r2SCAN+rVV10 run on orthorhombic Sc2W3O12 finished: volume = 17.9 Å³ per atom; vs experiment: volume = 18.19 Å³/atom (50 K, diffraction)
RPBE run on Hf4C3N(100) surface (space group Pm-3m, cubic), slab: large finished: adsorption energy of H by RPBE = -0.09 eV
DFT (r2SCAN) run on Pt6SnBi (space group Cmcm, orthorhombic) finished: magnetic moment = 0.00 μB per atom
DFT (r2SCAN) run on TaNiB2(001) surface (space group Pnma, orthorhombic), spin-paired calculation finished: work function = 4.86 eV